Calculated properties

r2SCAN+rVV10 predicts that D019 Ni<sub>3</sub>In has an elongation of the equilibrium shape of 1.17, a flatness of the equilibrium shape of 1, a share of the equilibrium shape on its main form of face of 42 %, a mean surface energy of the equilibrium shape of 1.888 J/m², a formation energy of a 5 nm particle of 0.117 eV per atom and a sphericity of the equilibrium shape of 0.94.
r²SCAN predicts that Sn<sub>3</sub>GeO<sub>8</sub> (Immm, orthorhombic) has a formation energy of -1.82 eV per atom.
r²SCAN gives the (101) surface of UFe4Al8 (I4/mmm) a surface energy of 2.00 J/m².
r²SCAN gives cobalt at an interstitial site in Sc<sub>6</sub>CN<sub>2</sub> (C2/m, monoclinic) a binding energy of one added Co atom of -1.30 eV, a volume that one added Co atom takes up of 11.8 Å³ and a change of the cell's net moment with one Co atom added of 0.00 μB.
r2SCAN+rVV10 predicts that SrNb<sub>2</sub>O<sub>6</sub> (Fm-3m, cubic) has a volume of 13.7 Å³ per atom. In the lab, SrNb2O6 (P21/c) shows a volume of 13.18 Å³/atom (diffraction).
r2SCAN+rVV10 gives Cu2CdSnTe4 (I-42m) a shear modulus of 20 GPa and a Young's modulus of 54 GPa.
r2SCAN+rVV10 predicts that BiMg<sub>2</sub>O<sub>2</sub>(AsO<sub>4</sub>) (Cmcm, orthorhombic) has a density of 5.51 g/cm³, an energy above competing phases of 18 meV/atom and a cohesive energy of 4.76 eV/atom.
HSE predicts that Mg<sub>2</sub>SiO<sub>4</sub> (Pbam, orthorhombic) has a formation energy of -2.76 eV per atom. As measured, Mg2SiO4 (Pnma) has a formation enthalpy of -2174 kJ/mol (298 K).
r²SCAN gives YRuO<sub>4</sub>(010) (Pc, monoclinic) an ionization potential of 5.61 eV.
r²SCAN predicts that the (110) surface of Hf3TaGa2 (Fmm2) has a work function of 3.84 eV.
r2SCAN+rVV10 predicts that skutterudite IrSb<sub>3</sub> has a formation energy of -0.39 eV per atom. In experiments on it, the formation enthalpy is -182 kJ/mol (powder, high-temperature direct synthesis calorimetry).
r2SCAN+rVV10 gives Ag<sub>3</sub>Sb<sub>4</sub>Te<sub>8</sub>(11-1) (C2/m, monoclinic) a surface energy of 0.37 J/m².
r2SCAN+rVV10 gives the IrBi₂ (111̄) surface (P2₁/c) a work function of 4.05 eV.
r²SCAN gives PdAl<sub>7</sub>W<sub>12</sub>O<sub>48</sub> (P1, triclinic) (remark: the magnetic order is undecided) a net magnetic moment of 0.01 μB per atom.
r²SCAN gives Sc<sub>2</sub>Mo (P2<sub>1</sub>/m, monoclinic) (nonmagnetic calculation) a density of 4.98 g/cm³, a cohesive energy of 4.37 eV/atom and a states at Fermi level of 1.143 per eV per atom.
a search for hops corrected in HSE06 (with a learned potential, which alone relaxed some or all structures) gives alpha-SrSiO3 (C2/c) (ion: Cu, by: interstitial, directions: 1) (remark: here with no correction for the supercell's size) a migration barrier for interstitial Cu along the easiest path, by HSE06 of 0.93 eV.
r²SCAN gives La<sub>2</sub>Pd<sub>4</sub>Zn<sub>5</sub> (Fmmm, orthorhombic) a surface energy of the lowest termination of the easiest face of 0.95 J/m² and a work function of the lowest termination of the easiest face of 2.54 eV.
r²SCAN gives UCoNi (Imma, orthorhombic) an energy of the cheapest swap of two unlike atoms of 0.02 eV.
r²SCAN predicts that Ba<sub>2</sub>ThO<sub>4</sub> (Pbam, orthorhombic) has a formation energy of -3.40 eV per atom.
r²SCAN predicts that Ca<sub>2</sub>In<sub>2</sub>O<sub>5</sub> (Pnma, orthorhombic) has a volume of 14.2 Å³ per atom.
r²SCAN gives langasite-type Ba<sub>3</sub>Ga<sub>3</sub>NbSi<sub>2</sub>O<sub>14</sub> a bulk modulus of 99 GPa.
r²SCAN gives Ti<sub>4</sub>ZnN<sub>2</sub> (P6<sub>3</sub>/mmc, hexagonal) a volume of 12.8 Å³ per atom.
r²SCAN predicts that Ca<sub>2</sub>CrTaO<sub>6</sub>(112) (P2<sub>1</sub>/c, monoclinic) has a surface energy of 1.57 J/m².
r2SCAN+rVV10 predicts that CsCuHfTe<sub>3</sub> (Cmcm, orthorhombic) has a shear modulus of 20 GPa and a Young's modulus of 49 GPa.